* tin tungsten oxide (Sn2WO5) [P21/c]: HSE06 calculated minimum direct band gap 2.90 eV, calculated energy gap including spin-orbit interaction 2.84 eV
* Cu1 Li1 Na1 O4 P1 [C2221]: HSE06 calculated minimum direct band gap 4.01 eV, mass per unit volume 3.31 g/cm^3, energy relative to competing phases 65 meV/atom
* neodymium manganese oxide (Nd2Mn2O7) [Fd-3m]: HSE06 (remark: 4f levels left out) calculated minimum direct band gap 2.29 eV
* magnesium zinc oxide (MgZn2O3) [P21/c]: HSE06 calculated minimum direct band gap 3.43 eV [experimental value: MgZn2O3 (alloy, P63mc): band gap = 3.99 eV (film, optical transmission)]
* O6 Si1 Sr2 Ti1 [Fm-3m]: HSE06 calculated minimum direct band gap 3.95 eV, calculated energy gap including spin-orbit interaction 3.93 eV
* copper vanadium selenide (Cu3VSe4) [I-42m]: HSE06 calculated minimum direct band gap 1.00 eV, calculated energy gap including spin-orbit interaction 0.56 eV
* Al1 Ga1 Mg1 N2 O1 [Cmc21]: HSE06 calculated minimum direct band gap 3.16 eV
* As2 O4 Sr3 Zn4 [I4/mmm]: HSE06 calculated minimum direct band gap 1.15 eV, calculated energy gap including spin-orbit interaction 1.05 eV, mass per unit volume 5.72 g/cm^3, energy relative to competing phases 45 meV/atom
* Cd1 N2 Si1 [Pna21]: HSE06 calculated minimum direct band gap 3.39 eV
* O8 Sb1 Zr3 [P1]: r2SCAN calculated minimum direct band gap 2.32 eV
* O6 Si2 Ti1 [P-1]: HSE06 calculated minimum direct band gap 5.38 eV
* Os1 S1 Si1 [P21/c]: HSE06 calculated minimum direct band gap 1.56 eV, calculated energy gap including spin-orbit interaction 1.19 eV
* Be2 Ge1 N4 Si1 [I-4]: HSE06 calculated minimum direct band gap 4.83 eV, calculated energy gap including spin-orbit interaction 4.70 eV
* NaZr2N3 [P-3m1]: HSE06 calculated minimum direct band gap 3.45 eV, calculated energy gap including spin-orbit interaction 2.80 eV
* As2 Ba4 Se1 [Cc]: HSE06 calculated minimum direct band gap 1.79 eV, calculated energy gap including spin-orbit interaction 1.71 eV
* barium strontium sulfide (BaSrS2) [R-3m]: HSE06 calculated minimum direct band gap 3.52 eV, calculated energy gap including spin-orbit interaction 3.16 eV